At the SevenNet-l3i5 (machine-learned potential) level, HfSiO4 (P21/c) shows a V/N of 10.1 Å³ per atom. In experiments on HfSiO4 (I41/amd), the volume is 10.73 Å³/atom (diffraction).
According to GGA-PBEsol, hexagonal Rb3Sb (P63/mmc) has an a-axis length of 6.286 Å, a c-axis length of 11.12 Å, a density of 3.301 g/cc, a ⟨dNN⟩ of 3.660 Å and a minimum distance between any two atoms of 3.629 Å. In experiments on it, a = 6.28 Å (Na3As type). In experiments on Rb3Sb (cubic), the density is 3.64 g/cm³ (X-ray density).